ordered Ba$_{0.5}$Sr$_{0.5}$Pb$_{2}$Te$_{3}$ in C2/m, No. 12, ε_[010] = -2.4%, uniaxial by r²SCAN (remark: without LO-TO splitting) → highest zone-center phonon 142 cm-1
Pd$_{2}$In$_{3}$ in P$\bar{3}$m1, No. 164, (0001) plane strained biaxially by -0.8% by GGA-PBEsol (remark: doubtful: the k-mesh, or the interpolation on it, may be too coarse; without LO-TO splitting) → highest zone-center phonon 183 cm-1
MgHfNi4 in F-43m by MACE-MPA-0 (machine-learned potential) (remark: without LO-TO splitting) → highest zone-center phonon 312 cm-1
InAl$_{2}$P$_{2}$N in I$\bar{4}$m2, No. 119 by PET-OMat-S (machine-learned potential) (remark: without LO-TO splitting) → highest zone-center phonon 471 cm-1
ordered Mg$_{0.2}$Hg$_{0.2}$Zn$_{0.6}$S in R3m, No. 160 by HSE (remark: without LO-TO splitting) → highest zone-center phonon 390 cm-1
In2GeO in R-3m by HSE (remark: without LO-TO splitting) → highest zone-center phonon 577 cm-1
ordered PbSnSeS$_{0.5}$Te$_{0.5}$ in Cm, No. 8, (001) plane strained biaxially by +1% by r²SCAN (remark: doubtful: the cells may differ in a second way, such as a distortion that only some of them made, so their differences needn't come from the stated change; without LO-TO splitting) → highest zone-center phonon 170 cm-1
TaS2 in R-3m, -2.4% biaxial strain in the (0001) plane by HSE06+D3(BJ) (remark: without LO-TO splitting) → highest zone-center phonon 417 cm-1 [measured: unstrained TaS2 (2H, P63/mmc): highest zone-centre phonon = 404 cm⁻¹ (single crystal, 300 K, Raman spectroscopy)]
Ca2HfZrP4 in P2/m by PET-OMat-S (machine-learned potential) (remark: without LO-TO splitting) → highest zone-center phonon 322 cm-1
Ga3AlPN3 in Pm by SG4 (remark: without LO-TO splitting) → highest zone-center phonon 626 cm-1
magnesium telluride (MgTe) in R$\bar{3}$m, No. 166, (0001) plane strained biaxially by +1% by rev-vdW-DF2 (remark: without LO-TO splitting) → highest zone-center phonon 242 cm-1
Ca$_{2}$AuBi in Fm$\bar{3}$m, No. 225, (001) plane strained biaxially by -2.25% by GGA-PBEsol (remark: without LO-TO splitting) → highest zone-center phonon 188 cm-1
La$_{3}$SbBiAs in C2/c, No. 15 by r²SCAN (remark: without LO-TO splitting) → highest zone-center phonon 149 cm-1
WAu$_{5}$ in Cmmm, No. 65 by r²SCAN (remark: without LO-TO splitting) → highest zone-center phonon 146 cm-1
GaAlN2 in R-3m, at 3 GPa by GGA-PBEsol (remark: without LO-TO splitting) → highest zone-center phonon 694 cm-1
Mg$_{2}$V$_{3}$O$_{8}$ in P6$_{3}$mc, No. 186 by r²SCAN (remark: doubtful: the cells may differ in a second way, such as a distortion that only some of them made, so their differences needn't come from the stated change; without LO-TO splitting) → highest zone-center phonon 784 cm-1
TaVSi$_{2}$P$_{2}$ in P4mm, No. 99 by GGA-PBEsol (remark: without LO-TO splitting) → highest zone-center phonon 511 cm-1
Ti$_{3}$Mo$_{2}$Co in P4/mmm, No. 123 by PET-OMat-S (machine-learned potential) (remark: without LO-TO splitting) → highest zone-center phonon 274 cm-1
cubic CaFeO3 in Pm-3m, on the lattice of SrFeO3 by r²SCAN (remark: without LO-TO splitting) → highest zone-center phonon 541 cm-1
Ag$_{5}$AlF$_{8}$ in C2/m, No. 12 by r²SCAN (remark: without LO-TO splitting) → highest zone-center phonon 588 cm-1
Cd2SnGeP4 in I-4 by MACE-MPA-0+D3(BJ) (machine-learned potential) (remark: without LO-TO splitting) → highest zone-center phonon 343 cm-1
rubidium hexafluorobromate(V) (RbBrF$_{6}$) in R$\bar{3}$m, No. 166, (10$\bar{1}$0) plane strained biaxially by -1.5% by r²SCAN (remark: without LO-TO splitting) → highest zone-center phonon 565 cm-1 [measured: unstrained RbBrF6 (R-3): highest zone-centre phonon = 564 cm⁻¹ (powder, Raman spectroscopy at room temperature)]
Ba$_{3}$MgO in Pm$\bar{3}$m, No. 221, (001) plane strained biaxially by +1% by r²SCAN (remark: without LO-TO splitting) → highest zone-center phonon 150 cm-1
ordered K$_{2}$NaAs$_{0.5}$Sb$_{0.5}$ in P$\bar{6}$m2, No. 187 by r²SCAN (remark: without LO-TO splitting) → highest zone-center phonon 172 cm-1
ordered ZnSnAs$_{1.5}$Sb$_{0.5}$ in C2, No. 5, biaxially strained by -2.4% in the (001) plane, cell otherwise fixed by PET-MAD-S 1.6 (machine-learned potential) (remark: without LO-TO splitting) → highest zone-center phonon 253 cm-1
Sr$_{2}$RuGa in R3m, No. 160 by PET-MAD-S 1.6 (machine-learned potential) (remark: without LO-TO splitting) → highest zone-center phonon 234 cm-1
TaNb$_{2}$Au$_{3}$ in P4/mmm, No. 123 by SG4 (remark: without LO-TO splitting) → highest zone-center phonon 189 cm-1
tetragonal CdAg$_{2}$I$_{4}$ in I$\bar{4}$2m, No. 121 by GGA-PBEsol (remark: without LO-TO splitting) → highest zone-center phonon 144 cm-1
KCuO in I4/mmm, -1.5% biaxial strain in the (001) plane by r²SCAN (remark: without LO-TO splitting) → highest zone-center phonon 622 cm-1
SnCdSeTe in P6$_{3}$mc, No. 186 by rVV10 (remark: without LO-TO splitting) → highest zone-center phonon 180 cm-1
NbSn$_{3}$S$_{8}$ in P$\bar{3}$m1, No. 164 by LDA (remark: without LO-TO splitting) → highest zone-center phonon 339 cm-1
Zr2PbGeS6Se2 in Cm, +0.5% biaxial strain in the (100) plane by PET-MAD-S 1.6+D3(BJ) (machine-learned potential) (remark: without LO-TO splitting) → highest zone-center phonon 526 cm-1